First-principles data

compound	symmetry	theory	volume [Å³/atom]	lab value
Y7V8MoO32	C2	r2SCANh	11.5	-
ZnMgGe	Pnma	DFT-r2SCAN	17.6	-
Sc₅Se₅S₂	C2/m	DFT-r2SCAN	21.3	-
Rb2HfSe3	C2/c	r2SCAN+rVV10	33.5	-
Zn₃Tl₄F₁₀	I4/mmm	r2SCAN+rVV10	14.8	-
ZrHf₅C₆	C2/m	DFT-r2SCAN	12.6	-
Cd₅Mg	P-62m	DFT-r2SCAN	21.4	-
BiTeSe₃	P2₁/m	r2SCAN+rVV10	31.1	-
SnCaO₃	C2/m	DFT-r2SCAN	15.1	SnCaO3 (Pm-3m): volume = 10.97 Å³/atom (diffraction)
CaAl2Br8	C2/m	r2SCAN+rVV10	33.0	-
Cu₂Hf₃Ge₃	Cmcm	r2SCAN+rVV10	16.2	-
chalcopyrite CdSiAs₂	-	DFT-HSE06	24.0	-